Simulation summary

crystal; space group; case; experiment; method; remark; result
Pb4Zr2Sb2O13; Imm2, orthorhombic; -3.6% uniaxial strain along [100], other dimensions held; -; DFT-PBEsol; doubtful; hole eff. mass (directional harmonic avg.) 0.869 m_0
thorium tritelluride; -; two-dimensional structure; -; PET-OMat-S (machine-learned potential); without LO-TO splitting; maximum zone-center phonon frequency (no LO-TO splitting) 166 cm^-1
rock-salt LaSe; Fm-3m; -; bulk modulus 74 GPa; PET-MAD-S 1.6 (machine-learned potential); -; bulk modulus B0 77 GPa
PbZnS2; R-3m, rhombohedral; at 2 GPa; -; LAK; -; calculated energy gap 0.83 eV
GdPtSn2; P4/mmm, tetragonal; -; -; DFT-PBEsol; -; "ρ 11.41 g/cc; mean NN distance 3.112 Å; lattice parameter along the a axis 4.434 Å; lattice parameter c 4.367 Å; avg. NN distance at the Gd site (12 neighbors) 3.119 Å"
AgAl3; Cmmm; -; -; PET-OMat-S (machine-learned potential); -; formation energy per atom 0.00 eV atom⁻¹
zirconium germanate; I-4m2, tetragonal; -; ZrGeO4 (I41/a): bulk modulus 238 GPa (high-pressure angle-dispersive powder X-ray diffraction); DFT-PBE; -; bulk modulus B0 160 GPa
Au4C3; R-3m; -; -; DFT-PBE; -; "ρ 13.09 g/cc; mean NN distance 2.118 Å; lattice parameter along the a axis 3.296 Å; lattice parameter c 33.34 Å; mean first-shell distance ⟨R⟩ for the Au site 2.313 Å"
PbHg2I6; R3m, rhombohedral; on the lattice of PbCd2I6; -; DFT (LDA); -; calculated energy gap 1.13 eV
Ta2AsP; Imm2; -; -; PET-OMat-S (machine-learned potential); -; V/N 16.7 Å³ per atom
vanadium monoselenide; P63/mmc, hexagonal; -; volume 16.59 Å³/atom (diffraction); DFT-PBE; "not the ground state; doubtful"; V/N 17.8 Å³ per atom
ThGeO4; I41/amd; -1% uniaxial strain along [100]; unstrained ThGeO4 (I41/amd): volume 14.24 Å³/atom (diffraction); DFT-PBEsol; -; V/N 14.2 Å³ per atom
BaCaTi2O6; Fm-3m, cubic; -; -; rigid-ion Morse (force field); -; "Voigt–Reuss–Hill shear modulus 95.37 GPa; polycrystalline Young's modulus (Hill) 240.7 GPa; c11 251.5 GPa; c12 126.8 GPa; c44 126.8 GPa; Poisson's ratio (Voigt–Reuss–Hill average) 0.262"
LiFe5O4F8; Cmmm; -; -; PBE+U; -; formation energy per atom -2.37 eV atom⁻¹
In6Al2N7As; Cm, monoclinic; +3.38% shear strain between [001] and [010]; -; PBE+D4; -; DOS near EF (about ±0.4 eV) 0.059 states/eV per atom
BeIn2P2S; P-6m2, hexagonal; -; -; DFT-r2SCAN; -; formation energy per atom -0.16 eV atom⁻¹
CdZn3S3Se; Cm, monoclinic; -0.8% biaxial strain in the (001) plane; -; DFT-r2SCAN; -; "lowest optical phonon frequency at Γ (imaginary shown as negative) 50.62 cm^-1; mean electronic dielectric constant ε∞ 5.628; mean long-wavelength refractive index 2.373"
TaWS2Se2; P3m1, trigonal; +1% biaxial strain in the (0001) plane; -; PBE+D3(BJ); -; "DOS near EF (about ±0.4 eV) 0.339 states/eV per atom; strain energy per atom 2.769 meV atom⁻¹; average in-plane normal stress (+ tensile, − compressive) 2.384 GPa"
antiperovskite Y3InC; -; -2.4% biaxial strain in the (110) plane; -; DFT-r2SCAN; -; lowest optical phonon frequency at Γ (imaginary shown as negative) 95.42 cm^-1
copper gallium diselenide; P63/mmc, hexagonal; -3% biaxial strain in the (0001) plane; unstrained CuGaSe2 (chalcopyrite): band gap 1.7 eV (approximate); PBE+D3(BJ); -; calculated energy gap 0.00 eV
LiTaO3; R-3c; -; LiTaO3 (R3c): band gap 4.5 eV (UV absorption edge); DFT-HSE06; -; calculated energy gap 4.83 eV
SiSn; F-43m; -; -; PET-MAD-S 1.6 (machine-learned potential); -; V/N 27.4 Å³ per atom
Ga2SeS; P-3m1, trigonal; -; -; PBE+D3(BJ); -; bulk modulus B0 33 GPa
In3P2As; P3m1, trigonal; +1% biaxial strain in the (0001) plane; -; PBE+D3; -; "strain energy per atom 2.050 meV atom⁻¹; average in-plane normal stress (+ tensile, − compressive) 1.221 GPa"